DFT results

NaBa2O6At (Fm-3m, No. 225)
functional: HSE06
unit-cell edge length a: 8.495 Å
mass per unit volume: 6.539 g/cc
mean NN distance: 2.204 Å
minimum first-shell coordination distance d_min of O: 1.962 Å
distance from O to its farthest first-shell neighbor: 1.962 Å

CdAs2 (cadmium arsenide) (I4_122, No. 98)
functional: HSE06
calculated minimum direct band gap: 1.514 eV

C6HI2N3O6 (C2, No. 5), at 1.5 GPa
functional: DD-RSH-CAM
calculated minimum direct band gap: 3.889 eV

SnO (P63mc)
functional: LDA
calculated bandgap: 0.88 eV
observed: SnO (P4/nmm): band gap 0.7 eV